{"formula": "MgZn4O5", "sg": "Imm2", "case": "+1.2% uniaxial strain along [010]", "xc": "PBEsol", "volume [Å³/atom]": 11.9}
{"formula": "Zn3CS", "sg": "Pmmm", "xc": "LDA", "volume [Å³/atom]": 14.4}
{"formula": "ordered InP0.5As0.5", "sg": "P3m1, trigonal", "case": "P3m1 atomic arrangement with 12% mixed pairs", "xc": "PBEsol", "volume [Å³/atom]": 26.8}
{"formula": "Zr3CN2", "sg": "Immm", "case": "+2% uniaxial strain along [001]", "xc": "PBEsol", "volume [Å³/atom]": 12.2}
{"formula": "RuV3O8", "sg": "Cmmm", "case": "-1% uniaxial strain along [001]", "xc": "PET-OMat-S (machine-learned potential)", "remark": "doubtful: it relaxed to a cell whose proportions differ from the given one's by over 8%", "volume [Å³/atom]": 10.4}
{"formula": "Sr3W2O9", "sg": "R-3c", "xc": "PET-MAD-S 1.6 (machine-learned potential)", "volume [Å³/atom]": 13.3}
{"formula": "Sr2HfSnO6", "sg": "C2/m", "case": "at 1.5 GPa", "xc": "PET-OMat-S (machine-learned potential)", "volume [Å³/atom]": 13.7}
{"formula": "BiCuTe2", "sg": "R3m, rhombohedral", "case": "1 GPa", "xc": "PBE", "volume [Å³/atom]": 32.6}
{"formula": "Al2Cr3Ti3C4", "sg": "P3m1, trigonal", "xc": "PET-OMat-S (machine-learned potential)", "volume [Å³/atom]": 11.5}
{"formula": "SnZr2Pb3O9", "sg": "Cm, monoclinic", "xc": "r2SCAN", "volume [Å³/atom]": 14.4}
{"formula": "rock salt hafnium nitride", "xc": "PBE", "volume [Å³/atom]": 11.7, "experiment": "volume 11.53 Å³/atom (diffraction)"}
{"formula": "tetragonal molybdenum dioxide", "xc": "PBEsol", "volume [Å³/atom]": 11.2, "experiment": "volume 11.02 Å³/atom (diffraction)"}
{"formula": "Ti4CN3", "sg": "C2/m", "case": "-1% biaxial strain in the (010) plane", "xc": "PBE", "volume [Å³/atom]": 9.6}
{"formula": "AlB2-type yttrium diboride", "sg": "P6/mmm, hexagonal", "xc": "PBE", "volume [Å³/atom]": 12.1, "experiment": "volume 11.98 Å³/atom (diffraction)"}
{"formula": "ordered Sn0.5Ge0.5O2", "sg": "I41/a, tetragonal", "xc": "MACE-MPA-0 (machine-learned potential)", "volume [Å³/atom]": 10.7}
{"formula": "WRuCN", "sg": "P63mc, hexagonal", "xc": "PBEsol", "volume [Å³/atom]": 10.2}
{"formula": "AlTaO4 (aluminum tantalate)", "sg": "Cmc21, orthorhombic", "xc": "MACE-MPA-0+D3(BJ) (machine-learned potential)", "volume [Å³/atom]": 12.0, "experiment": "AlTaO4 (C2/m): volume 11.73 Å³/atom (diffraction)"}
{"formula": "In3Ga3N4Sb2", "sg": "Cm", "xc": "vdW-DF", "volume [Å³/atom]": 20.2}
{"formula": "Cd6S2Se3Te", "sg": "P31m, trigonal", "case": "uniaxially strained by +1.2% along [0001]", "xc": "MACE-MPA-0 (machine-learned potential)", "volume [Å³/atom]": 29.9}
{"formula": "1T-PtSe2", "sg": "P-3m1", "case": "at 2 GPa", "xc": "vdW-DF-cx", "volume [Å³/atom]": 20.1, "experiment": "PtSe2 (P-3m1) at ambient pressure: volume 20.18 Å³/atom (diffraction)"}
{"formula": "diamond cubic Si", "sg": "Fd-3m", "xc": "revPBE", "volume [Å³/atom]": 20.6, "experiment": "volume 20.02 Å³/atom (298 K, diffraction)"}
{"formula": "TaZrSi4", "sg": "Amm2, orthorhombic", "xc": "SevenNet-0 (machine-learned potential)", "volume [Å³/atom]": 16.0}
{"formula": "Al2InSc3N6", "sg": "C2, monoclinic", "xc": "r2SCAN", "volume [Å³/atom]": 10.6}
{"formula": "IrCo3Si4", "sg": "R3, rhombohedral", "xc": "GFN1-xTB (tight binding)", "volume [Å³/atom]": 12.4}